Calculated properties

BaZrS₄ (C2/c, no. 15), keeping the BaTiS₄ lattice by DFT-HSE06 -> nearest-neighbor distance averaged over all atoms 2.373 Å, Zr-site bond length averaged over the 6 nearest neighbours 2.543 Å
Fe₈Hg (I4/mmm, no. 139) by PET-OMat-S (machine-learned potential) -> lowest optical phonon frequency at Γ (imaginary shown as negative) 73.93 cm⁻¹
Mo₁₅Ru (Pm-3m, no. 221), keeping the Ta₁₅Ru lattice by DFT-r2SCAN -> DOS near E_F (about ±0.4 eV) 0.859 states/eV per atom
Fr₄AuBr₃ (Cmmm, no. 65) by PET-MAD-S 1.6+D3(BJ) (machine-learned potential) (remark: doubtful: it relaxed to a cell whose proportions differ from the given one's by over 8%) -> B_0 13 GPa
Zr₂PtNiSi₄ (Cmc2₁, no. 36), +1.5% (001) biaxial strain by DFT-r2SCAN -> atomic volume 16 Å³/atom
CdGaBiSe (R3m, no. 160) by DFT-PBEsol -> C33 85.35 GPa, C44 15.28 GPa, Poisson's ratio (Hill) 0.322, aggregate compressional wave velocity V_P 3.286 km/s, transverse wave speed c_T in a polycrystalline solid 1.685 km/s, Debye characteristic temperature from elastic data 181.0 K
LuNi₄Ga₂Al (R-3m, no. 166), +1% (10-10) biaxial strain by SG4 -> DOS near E_F (about ±0.2 eV) 0.483 states/eV per atom
Rb₂SeCl₆ (Fm-3m, no. 225) by DFT-HSE06 -> formation energy -1.1 eV atom⁻¹
Fe5Si (P4/mmm) by DFT (LDA) (remark: doubtful: it includes the strain energy of another functional's geometry) -> formation energy -0.1 eV atom⁻¹
Fe₂WCSn (P4/mmm, no. 123), +2% (001) biaxial strain by BLYP -> net magnetization 0.7 Bohr magnetons per atom
AgAlGeSe₄ (I-4, no. 82) by DFT (LDA) -> C13 38.27 GPa, C33 60.57 GPa, C44 28.74 GPa, Poisson's ratio (Hill) 0.304, aggregate compressional wave velocity V_P 3.695 km/s, transverse wave speed c_T in a polycrystalline solid 1.961 km/s
C17H15NO4 (P1) by B3LYP -> computed bandgap 3.7 eV
PdNi₂CoIn₂ (Cmmm, no. 65), keeping the PdNi₂AgIn₂ lattice by DFT-PBEsol -> net magnetization 0.5 Bohr magnetons per atom
PNO₂F₆ (C2/m, no. 12), +2% equibiaxial strain in (001), other strain components zero by rev-vdW-DF2 -> total energy per atom referenced to zero strain -0.472 meV atom⁻¹, mean biaxial stress (tension positive) 0.768 GPa
AgSbO₂ (R-3m, no. 166) by DFT-r2SCAN -> D_calc 7.024 g/cm3, nearest-neighbor distance averaged over all atoms 2.050 Å, unit cell dimension a 3.284 Å, c lattice constant 19.86 Å, Ag-site bond length averaged over the 6 nearest neighbours 2.330 Å
face-centered cubic palladium by MACE-MPA-0 (machine-learned potential) -> arithmetic mean of the Voigt and Reuss shear moduli 46.28 GPa, VRH Young's modulus 125.1 GPa, C11 170.7 GPa, C12 125.5 GPa, C44 74.47 GPa, Poisson's ratio (Hill) 0.352 [observed: shear modulus 43.5 GPa (fcc), Young's modulus 112 GPa (in tension), C11 222.13 GPa (single crystal, 293 K, ultrasonic), C12 176.04 GPa (single crystal, 300 K), C44 71.7 GPa (single crystal, 300 K, adiabatic), Poisson's ratio 0.39 (polycrystal, 295 K)]
CoCuAl₂ (I4/mmm, no. 139), +2% strain applied along the [110] axis by DFT-r2SCAN -> unit cell dimension a 4.062 Å, c lattice constant 11.72 Å, D_calc 6.063 g/cm3, nearest-neighbor distance averaged over all atoms 2.468 Å, shortest Al–neighbor distance in the first coordination shell 2.457 Å, first-shell Al bond distance (max.) 2.930 Å
TiCu₃ (Pm-3m, no. 221) by DFT-HSE06 (remark: doubtful: the run may have ended in a false, metastable or unconverged electronic or spin state) -> DOS near E_F (about ±0.2 eV) 0.626 states/eV per atom, spin polarization near the Fermi level 36.32 %
InGa₂Al₄P₇ (Imm2, no. 44) by PET-OMAD-S (machine-learned potential) -> lowest optical phonon frequency at Γ (imaginary shown as negative) 51.91 cm⁻¹
VPd₃ (P6₃/mmc, no. 194) by DFT-PBEsol -> transverse wave speed c_T in a polycrystalline solid 2.644 km/s, Debye characteristic temperature from elastic data 366.1 K [observed: VPd3 (I4/mmm): transverse speed of sound 2.664 km/s (polycrystal, ultrasonic)]
WCuAl (Imma) by HSE12s -> computed bandgap 0.0 eV
CrMo3 (Fm-3m), at 5 GPa by vdW-DF2 -> B_0 243 GPa
YbMn₂Ge₂ (I4/mmm, no. 139), -0.8% (001) biaxial strain by PET-OMat-S (machine-learned potential) (remark: not the ground state) -> total energy per atom referenced to zero strain 1.366 meV atom⁻¹, mean biaxial stress (tension positive) -1.692 GPa
Pb2CdBr6 (P-31m), -1.5% uniaxial strain along [11-20] by DFT (LDA) -> atomic volume 30 Å³/atom
HfGeN2O (Cc), -1.5% biaxial strain in the (001) plane, other dimensions held by ωB97X -> computed bandgap 9.4 eV
methane (I-43m, no. 217), at 1.5 GPa by vdW-DF (remark: doubtful) -> hole effective mass (harmonic mean over directions) 1.808 m₀
Mn₆ZnSnN₂ (P4/mmm, no. 123) by PBEsol+DMFT -> maximum PM-phase persistent d-shell moment 3.109 μ_B, largest instantaneous d-electron local moment 3.374 μ_B
Ca2ZrSnO6 (Pmm2), on the lattice of Pb2ZrSnO6 by HISS -> electron effective mass m* 0.43 m₀
elemental iron (Fm-3m, no. 225) by EAM (force field) -> atomic volume 12 Å³/atom [observed: volume 11.58 Å³/atom (diffraction)]
Ca₂LiGa₃Al₄ (P-4m2, no. 115) by PET-OMat-S (machine-learned potential) -> formation energy -0.3 eV atom⁻¹
TiIrRhCd (F-43m, no. 216) by RPA@r²SCAN -> formation energy -0.5 eV atom⁻¹
Ca₂BO₃F (R-3c, no. 167) by DFT-PBEsol -> C33 77.06 GPa, C44 2.40 GPa, Poisson's ratio (Hill) 0.429